First-principles data

Task: estimate the HISS+SOC result for trigonal Mo₂ZrSiC₄ (#156).
Answer: average DOS within approximately ±0.2 eV of the Fermi level 0.234 states/eV per atom

Q: What does EAM (force field) give for B2 zirconium cobalt (#221) (remark: not the ground state)?
A: The cell volume per atom is 16.1 Å³/atom.
Measurements on it find a volume of 16.09 Å³/atom (diffraction).

Q: What does r²SCAN+SOC give for neutral V_Ge (site 2 of 4) in trigonal ordered Sn₀.₅Si₂.₅Ge₂C (#156) (36 atoms per supercell)?
A: The average DOS within approximately ±0.4 eV of the Fermi level is 0.156 states/eV per atom.

Q: What does MS-B86bl give for Pb_In in hexagonal InZr₅ (#189) (1/6 substitution) (remark: doubtful: it includes the strain energy of another functional's geometry)?
A: The energy of substitution is 0.22 eV.

Task: estimate the GGA-PBEsol result for P_O (site 4 of 4) in barytocalcite Ba₀.₅Ca₀.₅CO₃ (1/24 substitution) (remark: doubtful: the cell isn't fully relaxed).
Answer: calculated largest gap near EF 2.613 eV and calculated energy separation between the highest filled and lowest empty states 0.803 eV

Q: What does r²SCAN give for a neutral Fe vacancy (site 1 of 2) in Ta4CrFe3 (P4/mmm) (32-atom cell)?
A: The average DOS within approximately ±0.4 eV of the Fermi level is 0.747 states/eV per atom, the spin polarization around the Fermi energy is 22.79 %, the net μ_spin per cell is 10.64 μ_B and the highest spin magnetic moment among all atomic sites is 1.687 μ_B.

Q: What does r²SCAN give for stannite CdAg₂GeSe₄ (remark: doubtful: the gap is so narrow that the bands may be inverted)?
A: The conduction-band effective mass is 0.06 m_0.

Q: What does PBEsol+DMFT give for Mn3Fe2Ge3 (P63/mcm)?
A: The largest persistent d-electron local moment in the paramagnet is 3.094 μ_B and the highest instantaneous on-site magnetic moment of the d electrons is 3.351 μ_B.

Q: What does GGA-PBEsol give for a vanadium-for-Mo substitution in orthorhombic MoTiSi (#62) (1/8 substitution)?
A: The energy of substitution is -0.37 eV.

Q: What does HSE06 give for neutral V_Sn in trigonal Sn₂Ga₃PtCa₃ (#157) (27 atoms per supercell)?
A: The average DOS within approximately ±0.4 eV of the Fermi level is 0.280 states/eV per atom.

Q: What does GGA-PBEsol give for Lu3In5 (Cmmm)?
A: The average DOS within approximately ±0.4 eV of the Fermi level is 0.519 states/eV per atom.

Q: What does r²SCAN+rVV10 give for a neutral Br vacancy in a sheet of ZrSHBr (48-atom cell) (remark: doubtful)?
A: The CBM depth below vacuum is 5.53 eV.